Simulation summary

When unstrained MgAl2C2 (P-3m1) is measured, a = 3.377, c = 5.807 Å (single crystal, single-crystal X-ray diffraction). Calculations on T2-MgAl2C2 (biaxially strained by +2.4% in the (0001) plane) with GGA-PBEsol yield a unit-cell edge length a of 3.457 angstrom, a lattice parameter c of 5.712 angstrom, a crystal density of 2.873 g cm⁻³, a mean nearest-neighbour distance of 2.142 angstrom, a shortest center-to-vertex distance in the Mg coordination polyhedron of 2.526 angstrom and a longest center-to-vertex distance in the Mg coordination polyhedron of 2.826 angstrom.